B2 ScAl [Pm-3m] by PBE => V/N 19.3 Å³/atom
MoNbS₂Se₂ [P3m1, trigonal] by PBE+D3(BJ) => V/N 19.1 Å³/atom
RuAl₂ [Fm-3m, cubic] by r2SCAN+rVV10 => V/N 16.4 Å³/atom
WCd₂ZnN₄ [Pc, monoclinic], (001) in-plane biaxial strain of +1.5% by r²SCAN => V/N 14.5 Å³/atom
zinc-blende gallium(III) phosphide [F-43m, cubic] by PBEsol => V/N 20.1 Å³/atom; vs expt.: volume = 20.24 Å³/atom (diffraction)
InScN2 [P-4m2], +1% biaxial strain in the (001) plane by SevenNet-l3i5+D3(BJ) (machine-learned potential) => V/N 15.0 Å³/atom
Mn₂BiSbO₆ [Cm, monoclinic] by PET-OMat-S (machine-learned potential) => V/N 13.5 Å³/atom
NiIrSi₄ [R-3m, rhombohedral], at a pressure of 2 GPa by PBEsol => V/N 14.0 Å³/atom
VNbO₅ [Pmn2₁, orthorhombic] by PET-OMAD-S (machine-learned potential) => V/N 13.0 Å³/atom
Pb4HgS4Se [Cm] by PBEsol => V/N 26.1 Å³/atom
TaTe2 [P63/mmc] by PBE+D3(BJ) => V/N 25.8 Å³/atom; vs expt.: TaTe2 (C2/m): volume = 26.32 Å³/atom (diffraction)
SnSi₃CGe₃ [Cm, monoclinic], (001) in-plane biaxial strain of -1.5% by MACE-MPA-0 (machine-learned potential) => V/N 19.4 Å³/atom
KBe2BO3F2 [R32], at 15 GPa by PET-OMat-S (machine-learned potential) => V/N 8.8 Å³/atom; vs expt.: KBe2BO3F2 (R32) at ambient pressure: volume = 11.78 Å³/atom (diffraction)
Co₆HfGe₃Si₃ [P-6m2, hexagonal], -0.75% [11-20] uniaxial strain by MACE-MPA-0 (machine-learned potential) => V/N 12.6 Å³/atom
In2SeS [P-6m2] by r2SCAN+rVV10 => V/N 28.0 Å³/atom
ZnMgO₂ [P3m1, trigonal], (10-10) in-plane biaxial strain of -3% by r²SCAN => V/N 9.1 Å³/atom
MgCuPb₂O₄ [P4/mmm, tetragonal] by PBE => V/N 16.7 Å³/atom
Al₂TiScO₆ [I-42m, tetragonal], at a pressure of 5 GPa by LDA => V/N 8.8 Å³/atom
NbTaO₅ [I4mm, tetragonal] by PBEsol => V/N 18.8 Å³/atom
Hg2SeTe [R3m] by PBEsol => V/N 31.6 Å³/atom
monoclinic Ni₄B₃, (100) in-plane biaxial strain of -1% by CHGNet 0.3.0 (machine-learned potential) => V/N 8.4 Å³/atom; vs expt.: unstrained Ni4B3 (C2/c): volume = 8.52 Å³/atom (diffraction)
Pb₅SnGe₆ [P-4m2, tetragonal] by PBE => V/N 32.9 Å³/atom
AlIn₂PAs₂ [Cm, monoclinic], at a pressure of 8 GPa by PBE => V/N 23.6 Å³/atom
CaAlSiH [P3m1] by optB88-vdW => V/N 17.4 Å³/atom